First-principles data

At the r2SCAN level, Ge3SnSe2Te2 (P4/mmm) shows a V/N of 26 Å³ per atom.
At the r2SCAN+D3(BJ) level, brownmillerite barium indate ([010] axis strained uniaxially by -2%) shows a me* of 0.28 m_e.
At the MACE-MPA-0 (machine-learned potential) level, Fe6SnSi (P4/mmm) shows a lowest q = 0 optical phonon frequency ν_opt (minus sign if imaginary) of 117.0 cm^-1.
At the mBEEF level, Rh4Cu2In2BC (I4/mmm) (+2.25% [110]/[001] shear strain) shows a density of states N(E) averaged over approximately EF ± 0.2 eV of 0.298 states/eV per atom.
According to PBEsol, LiTiSe2 (P-3m1) (at 4 GPa) has a density of states N(E) averaged over approximately EF ± 0.2 eV of 0.526 states/eV per atom, a mean carrier speed at the Fermi energy of 3.744 10⁵ m/s, a modulus of rigidity (Hill average) of 51.72 GPa, an isotropic Young's modulus in the Voigt–Reuss–Hill (VRH) scheme of 127.0 GPa, a C11 of 150.3 GPa and a C12 of 46.81 GPa.
At the SevenNet-0 (machine-learned potential) level, HfAl2Ga6 (P6/mmm) shows a lowest q = 0 optical phonon frequency ν_opt (minus sign if imaginary) of -37.69 cm^-1.
According to HSE06+D3(BJ), C4H6O (C2/c) has a calculated bandgap energy of 5.2 eV.
According to r2SCAN+rVV10, Ti2CoNiSi2 (R3m) ((0001) plane strained biaxially by +3%) (remark: doubtful: the average over energy may be far from the value at the Fermi level itself, and can even change the other way) has a density of states N(E) averaged over approximately EF ± 0.2 eV of 0.740 states/eV per atom.
According to LDA, C10H24As2O4 (C2/m) (remark: doubtful) has a me* of 1.73 m_e.
At the HSE06 level, cubic inverse perovskite Ca3GeO (under 1 GPa) shows an a-axis lattice constant of 4.699 angstrom, a calculated density of 3.343 g/cm3, a mean nearest-neighbour distance of 2.544 angstrom, a shortest O–neighbor distance in the first coordination shell of 2.349 angstrom, a maximum distance from O to its first-shell neighbors of 2.349 angstrom and a relative change in volume ΔV/V0 of -1.536 %. Measurements on Ca3GeO (Pm-3m) at ambient pressure find a = 4.728 Å (diffraction).
According to MACE-MPA-0 (machine-learned potential), Sn4SSe2Te (P4/mmm) has an E_form of -0.4 eV atom⁻¹.
At the r2SCAN level, B2 MgLa shows a density of states N(E) averaged over approximately EF ± 0.2 eV of 1.017 states/eV per atom, a mean carrier speed at the Fermi energy of 3.465 10⁵ m/s, a modulus of rigidity (Hill average) of 20.48 GPa, an isotropic Young's modulus in the Voigt–Reuss–Hill (VRH) scheme of 51.22 GPa, a C11 of 45.14 GPa and a C12 of 28.76 GPa.